Computed values

We ran LAK on Ta3NbCo8 (space group P3m1) and found that its net magnetization is 1.3 μ_B/atom.
We ran PBE+U on copper peroxide (CuO2) (space group Fd-3m) and found that its net magnetization is 0.3 μ_B/atom.
When KCo2In9 (space group P6/mmm) is calculated with GGA-PBE, the net magnetization is 0.0 μ_B/atom.
We ran PBE+U on CoV2P4O14 (space group P-1) and found that its net magnetization is 0.0 μ_B/atom.
We ran LDA on PbMnI4 (space group R-3m) (on the lattice of PbCdI4) and found that its net magnetization is 0.8 μ_B/atom.
When Ba2LuNi3O7 (space group Pmmm) is calculated with PBE+U, the net magnetization is 0.4 μ_B/atom.
We ran GGA-PBEsol on CaCl2-type vanadium dioxide (space group Pnnm) and found that its net magnetization is 0.3 μ_B/atom.
We ran GGA-PBEsol on Nb2TiVS8 (space group Cm) (+3% biaxial strain in the (001) plane) and found that its net magnetization is 0.1 μ_B/atom.
When MnNiP2S6 (space group C2) is calculated with vdW-DF-C09, the net magnetization is 0.3 μ_B/atom.
We ran RPBE on RbCuVN2 (space group P-4m2) and found that its net magnetization is 0.2 μ_B/atom.
We ran GGA-PBE on SrFeO2 (space group P4/mmm) (spins ferromagnetic) and found that its net magnetization is 0.8 μ_B/atom.
We ran GGA-PBE on Co3ZnC (space group Pm-3m) and found that its net magnetization is 0.2 μ_B/atom.
We ran AM05 on Fe6PtAu (space group P4/mmm) (+1.5% uniaxial strain along [110]) and found that its net magnetization is 2.0 μ_B/atom.
When silver chromite (AgCrO2) (space group P2/m) is calculated with rSCAN, the net magnetization is 0.0 μ_B/atom.
When Rb4NaFeO4 (space group Pmmn) is calculated with PBE+U, the net magnetization is 0.5 μ_B/atom.
We ran GGA-PBEsol on La2MoN2O2 (space group P-6m2) (at 20 GPa) (remark: doubtful) and found that its net magnetization is 0.1 μ_B/atom.
When L12-ordered Fe3Pd is calculated with GGA-PBE, the net magnetization is 2.1 μ_B/atom.
We ran PBE+U on double perovskite barium manganese tungstate (space group Fm-3m) and found that its net magnetization is 0.0 μ_B/atom.
When PtMn (space group P4/mmm) (+3% shear strain between [100] and [001]) is calculated with GGA-PBE, the net magnetization is 0.0 μ_B/atom.
When Cr2HfTiN4 (space group P2/m) (+2.4% shear strain between [100] and [010]) is calculated with GGA-PBEsol (remark: doubtful), the net magnetization is 0.5 μ_B/atom.
We ran GGA-PBE on BaFeSTe (space group Pmm2) and found that its net magnetization is 0.7 μ_B/atom.
When FeCoNi6 (space group P4/mmm) is calculated with GGA-PBE, the net magnetization is 1.1 μ_B/atom.
When Fe0.5Ni0.5 (alloy, Fm-3m) is measured, the saturation moment per atom is 1.65 μB (magnetisation). We ran r²SCAN on L10 NiFe (started as Cmmm) and found that its net magnetization is 1.7 μ_B/atom.
We ran PW91 on LaMn2Li3 (space group P6/mmm) (-2.4% uniaxial strain along [1-100]) and found that its net magnetization is 0.0 μ_B/atom.